Simulation summary

According to DFT (PBE), Mg2CdPAs [P3m1] (remark: without LO-TO splitting) has a maximum zone-center phonon frequency (no LO-TO splitting) of 288 1/cm.
At the PET-OMat-S (machine-learned potential) level, Pb2ZrTiO6 [P4mm] (ε_biax = +1.2% in the (001) plane) (remark: without LO-TO splitting) shows a maximum zone-center phonon frequency (no LO-TO splitting) of 782 1/cm.
At the MACE-MPA-0 (machine-learned potential) level, Ba2BiNbO6 [P4/mmm] (remark: without LO-TO splitting) shows a maximum zone-center phonon frequency (no LO-TO splitting) of 671 1/cm.
As measured, WSSe (Janus 2H-type monolayer, P3m1) has a highest zone-centre phonon of 420 cm⁻¹ (monolayer, 298 K, Raman). According to PBE+D3(BJ), WSSe [R3m] (ε_biax = -0.75% in the (0001) plane) (remark: without LO-TO splitting) has a maximum zone-center phonon frequency (no LO-TO splitting) of 420 1/cm.
According to DFT (PBEsol), Hf3TiO8 [P-43m] (remark: without LO-TO splitting) has a maximum zone-center phonon frequency (no LO-TO splitting) of 730 1/cm.
At the DFT (PBE) level, TaNbP2 [Imm2] (remark: without LO-TO splitting) shows a maximum zone-center phonon frequency (no LO-TO splitting) of 395 1/cm.
According to PET-OMAD-S (machine-learned potential), SiWO5 [Pm] (remark: without LO-TO splitting) has a maximum zone-center phonon frequency (no LO-TO splitting) of 1000 1/cm.
According to PET-OMAD-S (machine-learned potential), MgHg3S2Se2 [Cm] (remark: without LO-TO splitting) has a maximum zone-center phonon frequency (no LO-TO splitting) of 334 1/cm.
When unstrained ZnS (F-43m) is measured, the highest zone-centre phonon is 277.5 cm⁻¹ (16 K, Raman scattering). According to DFT (PBE), wurtzite ZnS [P63mc] (+1.2% shear strain between [11-20] and [1-100]) (remark: without LO-TO splitting) has a maximum zone-center phonon frequency (no LO-TO splitting) of 322 1/cm.
At the PET-MAD-S 1.6 (machine-learned potential) level, Ta3VS10 [Pm] (remark: doubtful: it relaxed to a cell whose proportions differ from the given one's by over 8%; without LO-TO splitting) shows a maximum zone-center phonon frequency (no LO-TO splitting) of 609 1/cm.
At the PET-OMAD-S (machine-learned potential) level, SnHfN2 [Ima2] (remark: without LO-TO splitting) shows a maximum zone-center phonon frequency (no LO-TO splitting) of 780 1/cm.
According to MACE-MPA-0 (machine-learned potential), Li2Pd3SC8 [R-3m] (remark: doubtful: it relaxed to a cell whose proportions differ from the given one's by over 8%; without LO-TO splitting) has a maximum zone-center phonon frequency (no LO-TO splitting) of 962 1/cm.
According to MACE-MPA-0 (machine-learned potential), Nb4ZnPbC2 [P-6m2] (remark: without LO-TO splitting) has a maximum zone-center phonon frequency (no LO-TO splitting) of 481 1/cm.
In the lab, SnS2 (P-3m1) shows a highest zone-centre phonon of 339 cm⁻¹ (single crystal, room-temperature far-infrared reflectivity). At the PET-OMAD-S+D3(BJ) (machine-learned potential) level, SnS2 [P42/mnm] (remark: without LO-TO splitting) shows a maximum zone-center phonon frequency (no LO-TO splitting) of 367 1/cm.
At the DFT-LDA level, PbCdSeTe [R3m] (remark: without LO-TO splitting) shows a maximum zone-center phonon frequency (no LO-TO splitting) of 138 1/cm.
At the SevenNet-l3i5+D3(BJ) (machine-learned potential) level, CaZrO3 [P3m1] (ε_biax = +2% in the (0001) plane) (remark: without LO-TO splitting) shows a maximum zone-center phonon frequency (no LO-TO splitting) of 632 1/cm.
Measurements on NiSi (Pnma) find a highest zone-centre phonon of 398 cm⁻¹ (film, Raman scattering at room temperature). At the PW91 level, B2 NiSi [Pm-3m] (remark: without LO-TO splitting) shows a maximum zone-center phonon frequency (no LO-TO splitting) of 203 1/cm.
At the PET-MAD-S 1.6 (machine-learned potential) level, Be2CuH6 [C222] (remark: without LO-TO splitting) shows a maximum zone-center phonon frequency (no LO-TO splitting) of 2217 1/cm.
At the SevenNet-0 (machine-learned potential) level, Ge2NbZrO6 [P4/mmm] (remark: without LO-TO splitting) shows a maximum zone-center phonon frequency (no LO-TO splitting) of 762 1/cm.
At the DFT (PBE) level, NaAgCl2 [P4/mmm] (remark: without LO-TO splitting) shows a maximum zone-center phonon frequency (no LO-TO splitting) of 189 1/cm.
At the PET-OMat-S (machine-learned potential) level, beta-brass (CuZn) [Pm-3m] (remark: without LO-TO splitting) shows a maximum zone-center phonon frequency (no LO-TO splitting) of 195 1/cm.
According to DFT (PBE), MgCdSTe [P3m1] (+1% biaxial strain in the (0001) plane) (remark: without LO-TO splitting) has a maximum zone-center phonon frequency (no LO-TO splitting) of 331 1/cm.
According to PET-OMAD-S (machine-learned potential), a two-dimensional structure of TlBr (remark: without LO-TO splitting) has a maximum zone-center phonon frequency (no LO-TO splitting) of 107 1/cm.
As measured, unstrained ZnSe (zinc blende, F-43m) has a highest zone-centre phonon of 205 cm⁻¹ (powder, 300 K, Raman scattering). At the vdW-DF-cx level, wurtzite ZnSe [P63mc] ((0001) biaxial strain, ε∥ = +3%, ε⊥ = 0) (remark: without LO-TO splitting) shows a maximum zone-center phonon frequency (no LO-TO splitting) of 204 1/cm.